Computed values

Compound  Space group  Case  Method  Enthalpy of formation [eV per atom]  observed
BrCl3Sr2  Pn-3m, cubic  -  r2SCAN meta-GGA  -2.73  -
Ba(OH)F·H2O  Pmm2  -  r²SCAN+rVV10  -2.04  -
AsCsZn  P6_3/mmc, hexagonal  -  DFT (PBE)  -0.44  -
La3Ir2PtGa3  P-62m  -  r2SCAN meta-GGA  -0.91  -
CaO4Sb2  C2/m, monoclinic  -  r²SCAN+rVV10  -2.06  -
Cs3NiO6  P-1, triclinic  -  r²SCAN+U  -1.10  -
HfWCo  Imma  -  r2SCAN meta-GGA  -0.08  -
half-Heusler HoNiSb  -  -  DFT (PBE)  -0.91  -
B2Ni3Zr  P-62m, hexagonal  -  DFT (PBE)  -0.46  -
F4RbU  P-6, hexagonal  -  r2SCAN meta-GGA  -3.65  -
GeK2O4Zn  I-4, tetragonal  -  r²SCANh  -1.89  -
BH4NaO4  Cc, monoclinic  -  r²SCAN+rVV10  -1.63  BH4NaO4 (P-1): formation enthalpy -378 kcal/mol, or -1.64 eV/atom (298 K)
NpSe3  P21/m  -  r2SCAN meta-GGA  -1.28  -
Cl6Cs2NiSn  Fm-3m, cubic  -  r²SCAN+rVV10  -1.68  -
La2O2Br  Cmcm  -  r²SCAN+rVV10  -3.22  -
antifluorite Na2S  Fm-3m  -  DFT (PBE)  -1.08  formation enthalpy -365 kJ/mol (298 K, thermochemical tables)
BaTiGeO5  C2/c  -  r2SCAN meta-GGA  -2.80  -
Bi2Te3  Fddd, orthorhombic  -  DFT (PBE)  -0.22  Bi2Te3 (R-3m): formation enthalpy -77.4 kJ/mol (298 K)
Br12Cs4Sn3  P4/m, tetragonal  no spin  r²SCAN+rVV10  -1.37  -
SnTe3Y2  P-4m2, tetragonal  -  HSEsol  -1.34  -
CrCsF6  R3m, rhombohedral  -  r²SCAN+U  -2.60  -
AsBaLi  P-6m2, hexagonal  -  r²SCAN+rVV10  -1.15  -
RbSrCd4  Pmma  -  r2SCAN meta-GGA  -0.19  -
BaS4Sr  C2, monoclinic  -  r²SCAN+rVV10  -1.66  -
H6Mg3Os  Cmc2_1, orthorhombic  -  r2SCAN meta-GGA  -0.33  -
O6ReSr2Ti  P4/mmm, tetragonal  -  HSE06 hybrid DFT  -2.73  -
tetragonal GaMn2Ni  -  -  r²SCAN+rVV10  -0.28  -
MnSn2  I4/mcm  -  r2SCAN meta-GGA  0.01  formation enthalpy -27.4 kJ/mol, or -0.0947 eV/atom (tetragonal, 298 K)
LiGaS2  Pmc21  -  vdW-DF3-opt2  -1.07  -
Ba2CsNb3O10  P4/mmm, tetragonal  -  HSE06 hybrid DFT  -2.88  -
Be2Si2Zr  P-3m1, trigonal  no spin  r2SCAN meta-GGA  -0.25  -
Ba2Si  Pnma  -  r2SCAN meta-GGA  -0.45  formation enthalpy -107 kJ/mol (powder, Knudsen effusion vapour pressures)